Calculated properties

## Al2 Ga2 Ni7 (P-6m2, No. 187)
PBE results
lattice constant a: 4.010 Å
lattice constant c: 9.857 Å
density: 7.309 g/cm³
mean distance to the nearest neighbour: 2.377 Å

## C, freestanding sheet, both in-plane lattice constants changed by +2.4%
GFN1-xTB (tight binding) results
energy relative to the unstrained cell: 42.25 meV/atom
mean in-plane stress, positive in tension: 10.19 N/m

## ordered In1.5Ga0.5O3 (R3, No. 146)
r²SCAN results
theoretical smallest direct gap: 1.856 eV

## Ba2 O6 Os1 Ta1 (P4/mmm, No. 123)
MACE-MPA-0 (machine-learned potential) results
shear modulus (Hill average): 67.06 GPa
Young's modulus (Hill average): 177.5 GPa
elastic constant C11: 248.6 GPa
elastic constant C12: 131.2 GPa
elastic constant C13: 123.3 GPa
elastic constant C33: 256.3 GPa

## Nb1 O6 Pb2 Ti1 (P4/mmm, No. 123)
SevenNet-0 (machine-learned potential) results
lowest optical phonon at the zone centre (negative if imaginary): -60.58 cm⁻¹

## In2 O1 (Pn-3m, No. 224)
SevenNet-l3i5 (machine-learned potential) results
volume: 20.4 Å³/atom

## Ca1 Cd2 O4 Zn1 (P3m1, No. 156)
PBEsol results
density: 5.364 g/cm³
mean distance to the nearest neighbour: 2.104 Å
lattice constant a: 3.556 Å
lattice constant c: 11.15 Å
mean distance from the Ca site to its 4 nearest neighbours: 2.183 Å

## L11 CoPt (R-3m, No. 166)
PBEsol results
density: 16.16 g/cm³
mean distance to the nearest neighbour: 2.622 Å
lattice constant a: 2.664 Å
lattice constant c: 12.74 Å
shortest distance from Pt to another atom: 2.622 Å
measured: CoPt (P4/mmm): density 15.5 g/cm³ (equiatomic permanent-magnet alloy)

## V2S5 (Cmmm), started as P2/m
LDA results
volume: 20.5 Å³/atom

## Cr1 Mn1 Na2 O4 (C2/c, No. 15)
PBE+U results
largest spin moment on one atom: 3.880 μB

## CuAu-ordered Ga2AsP (P-4m2), -3% biaxial strain in the (001) plane
PBE0@PBE results
theoretical band gap: 2.17 eV
measured: unstrained Ga2AsP (alloy, F-43m): band gap 2.0 eV (300 K)

## C2 Si1 Zr1 (P6_3mc, No. 186)
PW91 results
volume: 13.5 Å³/atom

## fcc Au
r²SCAN results
density of states within about 0.2 eV of the Fermi level: 0.269 states/eV per atom
mean Fermi velocity: 14.18 10⁵ m/s

## Tl2BC2 (I4/mmm)
PET-MAD-S 1.6 (machine-learned potential) results
bulk modulus: 62 GPa

## Cu2 Ge1 O6 Si1 (R3, No. 146)
LDA results
density of states within about 0.2 eV of the Fermi level: 0.595 states/eV per atom
spin polarisation near the Fermi level: -100 %
largest spin moment on one atom: 0.622 μB

## Ag1 Bi1 O2 (C2/m, No. 12)
MACE-MPA-0 (machine-learned potential) results
volume: 19.7 Å³/atom

## rutile HfO2
optB88-vdW results
shear modulus (Hill average): 106.2 GPa
Young's modulus (Hill average): 273.6 GPa
elastic constant C11: 274.3 GPa
elastic constant C12: 186.1 GPa
elastic constant C13: 144.5 GPa
measured: HfO2 (P21/c): shear modulus 109.2 GPa (powder, sonic resonance at room temperature); HfO2 (monoclinic, P21/c): Young's modulus 246 GPa (ceramic, 298 K)

## SnPtS4 (C2/m), at 1 GPa
optB88-vdW results
volume: 21.0 Å³/atom

## Mo1 S1 Se1 (Cm, No. 8), (100) plane strained biaxially by -3.6%
PBE+D3(BJ) results
remark: doubtful
hole mass (harmonic mean over directions): 1.151 m_e

## AlBP2 (P-6m2), at 4.5 GPa
PBE+D3(BJ) results
density of states within about 0.4 eV of the Fermi level: 0.288 states/eV per atom

## 10H-ZnS (P63mc), +1.6% biaxial strain in the (0001) plane, other dimensions held
LDA results
theoretical smallest direct gap: 2.009 eV
measured: unstrained ZnS (β, F-43m): band gap 3.6 eV (0 K)

## SnSi2CGe2 (Cm), -1.2% biaxial strain in the (001) plane
PET-MAD-S 1.6 (machine-learned potential) results
volume: 18.5 Å³/atom

## ordered MoS0.5Se1.5 (P3m1, No. 156), +2% equibiaxial strain in (0001), other strain components zero
LDA results
mean electron effective mass: 0.65 m_e

## Bi1 Ge2 Sb1 Te5 (P1, No. 1), P1 ordering, 67% unlike pairs
HSE06 results
remark: doubtful: it includes the strain energy of another functional's geometry
energy relative to the Cm order: -5.271 meV/atom